Simulation summary

At the GGA-PBE level, the (100) facet of monoclinic TiNbGe2Si2 [C2, no. 5] (6.4-Å-thick slab) (remark: doubtful: it includes the strain energy of another functional's geometry) shows a surface energy of 1.70 J/m².
At the GGA-PBEsol level, the V_{Si}^{0} defect (next to 1 Ge, 1 Si and 4 Ti) in monoclinic HfTiSi3Ge [Cm, no. 8] (24-atom supercell) shows a density of states within about 0.4 eV of the Fermi level of 0.312 states/eV per atom.
According to GGA-PBE, NaCl-type AlP has a bulk modulus of 102 GPa. As measured, AlP (F-43m) has a bulk modulus of 95 GPa.
At the GGA-PBEsol level, tetragonal HfZr5N8 [I-4, no. 82] shows a static dielectric constant of 17.9.
According to AM05, monoclinic B2AsN [Cm, no. 8] (remark: doubtful: it includes the strain energy of another functional's geometry) has an energy of mixing from BAs and BN in the P63mc structure of 500.2 meV/atom.
According to r²SCAN, rhombohedral ScTiBiAlO6 [R3, no. 146] has a net magnetic moment of 0.10 μB per atom.
According to MACE-MPA-0 (machine-learned potential), Cu3AgO2 [R-3m] has a shear modulus (Hill average) of 5.12 GPa, a Young's modulus (Hill average) of 15.00 GPa, a highest zone-centre vibration of the computed cell of 586.9 cm⁻¹, a Poisson's ratio (Hill average) of 0.465, a longitudinal speed of sound in a polycrystal of 3.533 km/s and a transverse speed of sound in a polycrystal of 0.902 km/s.
According to DFT-LDA, rhombohedral Li2TaNbO6 [R3, no. 146] (remark: doubtful: it includes the strain energy of another functional's geometry) has an energy of mixing from LiNbO3 and LiTaO3 in the R3c structure of 1.459 meV/atom.
According to mBJ, the V_{Ge}^{0} defect in tetragonal GeO2 (24-atom supercell) (remark: doubtful) has a calculated widest gap near the Fermi level of 1.209 eV. Experiment gives undoped GeO2 (rutile, P42/mnm) an optical gap of 5.35 eV (direct-allowed transition).
At the PET-OMat-S (machine-learned potential) level, the Bi_{Ta} defect in hexagonal TaMoS4 [P-6m2, no. 187] (substitution level 1/4) (remark: doubtful: it includes the strain energy of another functional's geometry) shows a substitution energy of 5.46 eV.
At the WC level, the (0001) facet of hexagonal Re [P6_3/mmc, no. 194] (6.7-Å-thick slab) shows a work function of 5.13 eV. Experimentally, Re (hcp, P63/mmc) has a work function of 5.5 eV ((0001) face, highest reported value).
According to GGA-PBE, a neutral Al-on-Ru antisite in NbRu2Al [Fm-3m] (32-atom cell) (remark: doubtful) has a density of states within about 0.4 eV of the Fermi level of 0.191 states/eV per atom.
At the GGA-PBEsol level, orthorhombic Cs2PbSnI5Br [Pmmm, no. 47] shows a formation energy of -1.19 eV per atom.
According to r²SCAN, the V_{Ag}^{0} defect (site 1 of 2) in monoclinic Ag [C2/m, no. 12] (27-atom simulation cell, with respect to the elemental phases) (remark: doubtful) has a formation energy of 0.77 eV.
According to GGA-PBEsol, the Ni_{Si} defect (site 1 of 5) in orthorhombic W4GeSi7 [Amm2, no. 38] (substitution level 1/21) has a substitution energy of 1.28 eV.
According to GGA-PBE, tetragonal Pt5InAs [P4/mmm, no. 123] has a density of states within about 0.4 eV of the Fermi level of 0.253 states/eV per atom.
At the GGA-PBE level, the (001) facet of rutile HfO2 [P4_2/mnm, no. 136] (19.4-Å-thick slab) shows a mean distance to the nearest neighbour of 2.030 Å, a distance between the film's outermost nuclei of 17.85 Å and a shortest distance between two atoms of 1.940 Å.
According to rev-vdW-DF2, a two-dimensional crystal of orthorhombic SnGeSeTe [Pmc2_1, no. 26] (1 layer thick) has a formation energy of -0.08 eV per atom.
At the PET-MAD-S 1.6+D3(BJ) (machine-learned potential) level, a two-dimensional crystal of trigonal H2ZnO2 [P-3m1, no. 164] (3 monolayers) shows a cleavage energy of 0.62 J/m².
According to WC, MnP-type ZrTe [Pnma] has a density of states within about 0.2 eV of the Fermi level of 0.409 states/eV per atom.
According to SCAN, rhombohedral V3Bi2 [R-3m, no. 166] (remark: doubtful: it includes the strain energy of another functional's geometry) has a formation energy of 0.09 eV per atom.
According to revTPSS, monoclinic Hf4CN3 [C2/m, no. 12] has a density of states within about 0.4 eV of the Fermi level of 0.255 states/eV per atom.
At the HSE level, a two-dimensional crystal of trigonal PtS2 [P-3m1, no. 164] (4 monolayers) shows a calculated smallest direct gap of 1.606 eV.
At the r²SCAN level, the V_{Sc}^{0} defect (site 2 of 3) in monoclinic ScInN2 [Pm, no. 6] (24-atom supercell) shows a mean outward shift of the defect site's first shell of neighbours of 0.144 Å and a largest shift of a host atom of 0.189 Å.
According to WC, the Br_{Te} defect in cubic PdTe2 [Pa-3, no. 205] (Br doping level: 3.12%) has a calculated gap between filled and empty levels of 0.000 eV.
At the MACE-MPA-0 (machine-learned potential) level, the (11-20) facet of rhombohedral Ti2CN [R-3m, no. 166] (6.0-Å-thick slab) shows a surface energy of 3.16 J/m².
At the PET-OMat-S+D3(BJ) (machine-learned potential) level, δ-GaSe [P6_3mc, no. 186] shows a volume of 24.5 Å³ per atom. Experiment gives it a volume of 24.41 Å³/atom (diffraction).
At the MACE-MPA-0 (machine-learned potential) level, orthorhombic InAlSbAs [Pmn2_1, no. 31] shows a formation energy of -0.22 eV per atom.
According to MS2, the (001) facet of NaCl-type ScBi (8.9-Å-thick slab) has a work function of 4.03 eV.
According to r²SCAN, monoclinic PbSi2CGe2 [Cm, no. 8] has a mean distance from Pb to its 2 nearest neighbours of 2.463 Å.
At the GGA-PBEsol level, trigonal Cd2HgSe3 [P3m1, no. 156] shows a bulk modulus of 52 GPa.
At the r²SCAN level, Se substituting for O (site 1 of 8) in MgZnO2 [Cm] (1 in 16) (remark: doubtful: it includes the strain energy of another functional's geometry) shows a substitution energy of 4.36 eV.